With GGA-PBE, we obtain for MnCdPI in No. 156 a volume of 23.7 Å^3/atom. With r²SCAN+SOC, we obtain for Sn5Ge4Pb in R3m a theoretical bandgap of 0.00 eV. Calculations on PdPtGeSi in No. 6 with r²SCAN yield a density of states N(E) averaged over approximately EF ± 0.2 eV of 0.231 states/eV per atom. With rSCAN, we obtain for Al2NP in P-6m2 (remark: doubtful: it includes the strain energy of another functional's geometry) a formation energy of 0.04 eV per atom. With r²SCAN, we obtain for AlBP₂ in No. 164 (remark: doubtful: the cell's symmetry or starting geometry may have kept it from a lower structure) a density of states N(E) averaged over approximately EF ± 0.2 eV of 0.300 states/eV per atom. Measurements on unstrained NiSb (P63/mmc) find a volume of 17.22 Å³/atom (diffraction). With GGA-PBEsol, we obtain for breithauptite (NiSb) (+1% biaxial strain in the (0001) plane) a volume of 17.0 Å^3/atom. Calculations on Ir₅Rh in No. 25 with GGA-PBE yield a density of states N(E) averaged over approximately EF ± 0.4 eV of 1.302 states/eV per atom. Calculations on Ti₃Nb₃Al₂C₄ in No. 156 with GGA-PBEsol yield a formation energy of -0.75 eV per atom.